Calculated properties

AM05 gives intermetallic PtSn₄ (space group Ccce, No. 68) (-1.5% biaxial strain in the (001) plane) a cell volume per atom of 22.8 Å^3/atom. In the lab, unstrained PtSn4 (Ccce) shows a volume of 23.39 Å³/atom (diffraction).

PBE+D3 predicts that Ga₃AsSb₂ (space group P3m1, No. 156) (+2% biaxial strain in the (0001) plane) has an electronic DOS in a window of about ±0.2 eV centered on the Fermi energy of 0.052 states/eV per atom, a strain energy of 6.820 meV per atom and an average in-plane normal stress (+ tensile, − compressive) of 2.148 GPa.

DFT (LDA) predicts that ordered Ge₀.₆₂₅Si₀.₃₇₅ (space group P3m1, No. 156) (+1.5% biaxial strain in the (0001) plane) has a strain energy of 5.789 meV per atom and an average in-plane normal stress (+ tensile, − compressive) of 2.863 GPa.

vdW-DF gives intermetallic KCo₂In₉ (space group P6/mmm, No. 191) (at 2 GPa) a cell volume per atom of 25.0 Å^3/atom. Experimentally, KCo2In9 (P6/mmm) at ambient pressure has a volume of 23.63 Å³/atom (293 K, diffraction).

PBE+D3(BJ) gives ordered Ga₀.₅Al₁.₅O₃ (space group R3, No. 146) (+1.5% biaxial strain in the (11-20) plane) an electron effective mass of 0.37 m_0.

DFT-PBEsol gives HfZr3Si4 (space group Pm) an electronic DOS in a window of about ±0.2 eV centered on the Fermi energy of 0.263 states/eV per atom.

DFT-PBE gives CoNiSn2 (space group Pmm2) (+1.2% uniaxial strain along [100]) a longest Co bond length in the first coordination shell of 3.051 Å and an average transverse strain of -0.543 %.

DFT-PBE predicts that the gallium scandium indium nitride GaScInN₃ (space group Imm2, No. 44) has a cell volume per atom of 11.6 Å^3/atom.

revTPSS gives intermetallic FeCo₃ (space group Cmmm, No. 65) a magnetic moment per atom of 1.87 μ_B/atom.

DFT-PBE gives ordered PbS₀.₅Se₀.₅ (space group P2₁/m, No. 11) (+1.2% uniaxial strain along [001]) a cell volume per atom of 28.7 Å^3/atom.

DFT-PBEsol gives ordered In₀.₅Al₀.₅P₀.₅Sb₀.₅ (space group R3m, No. 160) (+1.2% biaxial strain in the (0001) plane) a perpendicular strain ε⊥ along the (0001) normal of -0.682 %.

DFT-PBE gives a sheet of HfNbSe2Te2 an electronic DOS in a window of about ±0.2 eV centered on the Fermi energy of 0.510 states/eV per atom.